Simulation summary

- ordered Zr₀.₅Ti₀.₅O₂ [Pmma], -0.75% [010] uniaxial strain: DFT-PBEsol volume per atom 12.7 A^3/atom
- Ta₂LiNaO₆ [Amm2]: MACE-MPA-0+D3(BJ) (machine-learned potential) volume per atom 12.5 A^3/atom
- MnPb₄S₂Te₃ [C2/m], +1% (001) biaxial strain: CHGNet 0.3.0 (machine-learned potential) volume per atom 31.1 A^3/atom
- distrontium nitride (Sr₂N) [R3̄m], +1% [0001] uniaxial strain: PET-OMAD-S (machine-learned potential) volume per atom 30.8 A^3/atom
- FeMgO₂ [C2/m]: DFT (r2SCAN) (remark: not the ground state) volume per atom 9.5 A^3/atom
- Ga₃ScC [Pm3̄m]: DFT-PBEsol volume per atom 16.3 A^3/atom
- Ru₂LaSi₂ [I4/mmm]: DFT (LDA) volume per atom 17.1 A^3/atom
- AuGd [Pm-3m]: SevenNet-0 (machine-learned potential) volume per atom 24.2 A^3/atom; vs experiment: volume = 23.19 Å³/atom (diffraction)
- Y6InAlN8 [C2/m]: DFT (r2SCAN) volume per atom 13.6 A^3/atom
- SnTaSe₄ [P3̄m1]: PBE+D3(BJ) volume per atom 23.3 A^3/atom
- AlGaPAs [Pmm2], -2.4% [010] uniaxial strain: PET-OMAD-S (machine-learned potential) volume per atom 21.3 A^3/atom
- zinc-blende HgSe [F-43m], -0.75% biaxial strain in the (001) plane: DFT (LDA) volume per atom 27.8 A^3/atom; vs experiment: unstrained HgSe (F-43m): volume = 28.15 Å³/atom (diffraction)
- Al₂In₄As₅Sb [P1]: PET-OMat-S+D3(BJ) (machine-learned potential) volume per atom 27.5 A^3/atom
- monoclinic indium digermanate: SevenNet-l3i5 (machine-learned potential) volume per atom 13.5 A^3/atom; vs experiment: volume = 12.73 Å³/atom (300 K, diffraction)
- cubic perovskite AlBiO₃, initial space group: Pm-3m: DFT-PBEsol volume per atom 10.6 A^3/atom
- MnFeCo2Ni4 [Pmm2], +0.5% biaxial strain in the (010) plane: DFT-PBE volume per atom 11.3 A^3/atom
- fcc elemental iron [Fm3̄m]: DFT-PBEsol (remark: not the ground state; doubtful) volume per atom 9.9 A^3/atom; vs experiment: volume = 11.89 Å³/atom (diffraction)
- hexagonal gadolinium sesquioxide [P3̄m1], -1% (0001) biaxial strain: PET-OMat-S (machine-learned potential) volume per atom 14.3 A^3/atom; vs experiment: unstrained Gd2O3 (Ia-3): volume = 15.70 Å³/atom (diffraction)
- dizirconium silicide (Zr₂Si) [I4/mcm], +3% (001) biaxial strain: PET-MAD-S 1.6 (machine-learned potential) volume per atom 20.4 A^3/atom; vs experiment: unstrained Zr2Si (I4/mcm): volume = 19.39 Å³/atom (diffraction)
- ordered Hf₀.₅Zr₀.₅O₂ [P4̄m2]: PET-OMat-S (machine-learned potential) volume per atom 11.4 A^3/atom
- MoWS₃Se [R3m], +1.5% (0001) biaxial strain: rev-vdW-DF2 volume per atom 18.9 A^3/atom
- TiHfNb3Ru5 [Pm]: DFT-PBE volume per atom 15.9 A^3/atom
- AlFe₂Mn [I4/mmm], -1% (100) biaxial strain: DFT-PBEsol volume per atom 10.8 A^3/atom
- Mo₅W [C2/m], +1% (100) biaxial strain: DFT (r2SCAN) volume per atom 15.9 A^3/atom